Calculated properties

VCrAs2 [Pmn21]
functional: GGA-PBEsol
calculated density: 7.37 g cm⁻³
total density of states (TDOS) at EF: 0.68 per eV per atom

monoclinic CsLuI₂Cl₂ [C2/c]
functional: r2SCAN+rVV10
net magnetic moment μ: 0.00 Bohr magnetons per atom

orthorhombic BaNiO₂ [Pmmm]
functional: r2SCAN+U
enthalpy of formation: -1.86 eV/atom

hexagonal CsBaCrF₆ [P6₃mc]
functional: r2SCAN+U
average volume per atom: 16.3 A^3/atom

MgV2B6 [P6/mmm]
functional: GGA-PBE
enthalpy of formation: -0.52 eV/atom

MgVO3 [Cmcm]
functional: r²SCAN
net magnetic moment μ: 0.00 Bohr magnetons per atom

orthorhombic Ca₂Tb₃Si₃ [Cmcm]
functional: r²SCAN
remark: 4f levels left out
computed band gap: 0.00 eV

hexagonal CsTaS₃ [P6₃/mmc]
functional: HSE
computed band gap: 0.00 eV

Zr2V3Fe [R-3m], transition: Curie
functional: r2SCAN linear response
Weiss temperature from linear-response exchange parameters: -1039 K

hexagonal TlYI₄ [P-62m]
functional: r²SCAN
average volume per atom: 43.4 A^3/atom

Lu2Si2O7 [C2/m]
functional: r²SCAN
enthalpy of formation: -3.47 eV/atom

cubic BaZn [Pm-3m]
functional: r²SCAN
calculated density: 4.96 g cm⁻³
decomposition energy ΔEd (compound minus competing phases): 27 meV atom⁻¹
cohesive energy Ec: 1.91 eV/atom
total density of states (TDOS) at EF: 0.72 per eV per atom

orthorhombic Ti₃Mn₆ZnAl₂ [Immm]
functional: GGA-PBE
enthalpy of formation: -0.21 eV/atom

monoclinic RbKPb₂S₃ [Cc]
functional: r2SCAN+rVV10
bulk modulus K: 14 GPa

beta-Li3PO4 [Pmn21]
functional: AFQMC on cohesion (with the RPA's size correction)
E_coh (AFQMC): 5.05 eV/atom
fraction of the cohesive energy due to electron correlation: 33 %

rhombohedral KCrF₆ [R-3]
functional: r²SCAN
enthalpy of formation: -2.70 eV/atom

tetragonal Cr₂SbO₆ [P4₂/mnm]
functional: r2SCAN+U
maximum local moment m_max: 2.16 μ_B
magnetic polarization J: 0.63 T
unsigned degree of spin polarisation at EF: 100 %
energy advantage of parallel spin alignment over the best alternative arrangement: 27 meV per magnetic atom

tetragonal RhRuTcO₆ [P4₂nm]
functional: r²SCAN
shear modulus: 93 GPa
Young's modulus (Y): 248 GPa

monoclinic NaTl₂LuF₆ [C2/m]
functional: HSE
average volume per atom: 17.5 A^3/atom

MnF3 [C2/c]
functional: r2SCAN+U
calculated density: 3.67 g cm⁻³
decomposition energy ΔEd (compound minus competing phases): -93 meV atom⁻¹
expt.: density 3.701 g/cm³ (monoclinic, VF3 type, powder, 291 K, X-ray diffraction)

Ta2V3Co [P63/mmc]
functional: r²SCAN
net magnetic moment μ: 0.00 Bohr magnetons per atom

GdH2Cl [R-3m]
functional: r2SCAN+rVV10
maximum local moment m_max: 6.82 μ_B
magnetic polarization J: 0.00 T
energy advantage of parallel spin alignment over the best alternative arrangement: -4 meV per magnetic atom

orthorhombic K₄PtTeSe₄ [Pmmm]
functional: r2SCAN+rVV10
calculated density: 4.64 g cm⁻³
cohesive energy Ec: 3.30 eV/atom

rhombohedral BaSnF₆ [R-3]
functional: r²SCAN
net magnetic moment μ: 0.00 Bohr magnetons per atom

EuCO3 [R3m]
functional: r2SCAN+rVV10
maximum local moment m_max: 6.77 μ_B
magnetic polarization J: 1.32 T
energy advantage of parallel spin alignment over the best alternative arrangement: 4 meV per magnetic atom

monoclinic K₂W₃Mo₃Se₆ [Pm]
functional: r²SCAN
decomposition energy ΔEd (compound minus competing phases): -1 meV atom⁻¹
total density of states (TDOS) at EF: 0.00 per eV per atom

cubic CsH [Pm-3m]
functional: r2SCAN+rVV10
average volume per atom: 37.7 A^3/atom
expt.: CsH (Fm-3m): volume 32.40 Å³/atom (diffraction)

Mn3Rh4As [R-3m]
functional: r2SCAN+rVV10
average volume per atom: 13.8 A^3/atom

orthorhombic Rb₂Mn₃S₄ [Ibam]
functional: r2SCAN+rVV10
computed smallest direct gap: 2.29 eV

orthorhombic RbK₃Ni₄O₈ [Cmm2]
functional: r²SCAN
net magnetic moment μ: 0.00 Bohr magnetons per atom

orthorhombic MnGa₂As₃ [Imm2]
functional: r²SCAN
enthalpy of formation: -0.32 eV/atom

tetragonal CsTl₄Br₅ [P4/mmm]
functional: HSE06 under pressure (with r2SCAN+rVV10's cells and pressures)
volume deformation potential aV of the HSE06 gap: 2.61 eV
HSE06 volume deformation potential of the minimum direct band gap: 2.34 eV